Simulation summary

[evGW0] TaO(PO4) (space group Cmcm, #63): calculated bandgap = 5.81 eV
[HSE06 hybrid DFT] Ga3Si4S3 (space group P3m1, #156): calculated bandgap = 1.25 eV
[HSE06+D3] HgCdGeS4 (space group Pc, #7): calculated bandgap = 2.69 eV
[r2SCAN meta-GGA] Rb4In2SnTa2O12 (space group P-3m1, #164): calculated bandgap = 3.63 eV
[HSE06 hybrid DFT] TeF6 (space group R-3): calculated bandgap = 6.80 eV
[HSE06 hybrid DFT] BaLaZnTaO6 (space group Pc, #7): calculated bandgap = 5.58 eV
[r2SCANh] Zn16PbSn7Si8P32 (space group P-4, #81): calculated bandgap = 1.71 eV
[GW (G0W0 from r2SCAN)] α-PbO2-type GeO2 (space group Pbcn), start: r²SCAN: calculated bandgap = 4.84 eV [measured: GeO2 (rutile, P42/mnm): band gap = 4.68 eV (10 K, optical absorption)]
[r2SCAN meta-GGA] N-phase NaNbO3: calculated bandgap = 3.33 eV [measured: NaNbO3 (Pbcm): band gap = 3.48 eV]
[HSE06 hybrid DFT] sinhalite (MgAlO(BO3)): calculated bandgap = 6.49 eV
[r2SCAN+rVV10] ZnS (space group P42/mnm): calculated bandgap = 2.84 eV [measured: ZnS (phase not stated): band gap = 3.67 eV (direct)]
[r2SCAN meta-GGA] Nb12As4O (space group I-42m, #121), without spin polarization: calculated bandgap = 0.00 eV